Computed values

* tetragonal As4 Be1 Mg1 Sn2 in I$\bar{4}$2m, No. 121: DFT (r2SCAN) (remark: without LO-TO splitting) maximum zone-center phonon frequency (no LO-TO splitting) 485 1/cm
* rhombohedral S2 V1 in R3m, No. 160: rVV10 (remark: without LO-TO splitting) maximum zone-center phonon frequency (no LO-TO splitting) 391 1/cm [experiment: S2 V1 (P-3m1): highest zone-centre phonon 390 cm⁻¹ (powder, 5 K, far-infrared absorption in a CsI pellet)]